PBEsol run on Zr6Ta3Ir2Rh (Cmmm), biaxially strained by +2.25% in the (100) plane, cell otherwise fixed finished: average nearest-neighbor distance = 2.875 Å, distance from tantalum to the closest atom in its first coordination shell = 2.970 Å, maximum distance from Ta to its first-shell neighbors = 3.487 Å
PBEsol run on Ta2CN (P-3m1) finished: phonon-limited basal-plane resistivity at 300 K = 29.95 μΩ·cm, e-ph resistivity at 300 K (I ∥ c) = 48.66 μΩ·cm, electron-phonon interaction constant lambda = 0.625, 300 K electron mean free path = 3.590 nm
SevenNet-l3i5+D3(BJ) (machine-learned potential) run on LaHfNbO6 (P-31c) finished: elastic modulus C44 = 58.03 GPa, νH = 0.317, polycrystalline P-wave velocity = 5.643 km s⁻¹, S-wave velocity of the polycrystalline material = 2.919 km s⁻¹, Debye temperature ΘD from the average sound velocity = 400.6 K
r²SCAN+SOC run on Zn2CdS2Se (P3m1) finished: E_form = -0.63 eV per atom
HSE12s+SOC run on HfGe (Fm-3m) finished: average DOS within approximately ±0.2 eV of the Fermi level = 0.201 states/eV per atom, average band velocity magnitude at EF = 5.159 10⁵ m/s
r²SCANh run on Si (Ia-3), +3% uniaxial strain along [001] finished: cell volume per atom = 18.6 Å³ per atom [experiment: unstrained Si (Ia-3): volume 18.26 Å³/atom (diffraction)]
r²SCAN-L run on SrGa2H2 (P-3m1) finished: E_form = -0.51 eV per atom
r²SCAN run on K2PtS2 (Immm) finished: cell volume per atom = 24.2 Å³ per atom [experiment: volume 23.82 Å³/atom (diffraction)]
LDA run on Sc5Co4Ni (P4/mmm), +1.6% uniaxial strain along [100] finished: magnetic moment per atom = 0.01 μ_B/atom
SevenNet-l3i5 (machine-learned potential) run on Ga3Al2N4As (R3m) (remark: doubtful: it relaxed to a cell whose proportions differ from the given one's by over 8%) finished: softest optical mode frequency at q = 0 (negative if unstable) = 49.21 1/cm
MACE-MPA-0 (machine-learned potential) run on TlSbF4 (C2), +1% (001) biaxial strain finished: softest optical mode frequency at q = 0 (negative if unstable) = 32.99 1/cm
r²SCAN run on Ti2CuPb (P4/mmm) finished: cell volume per atom = 17.1 Å³ per atom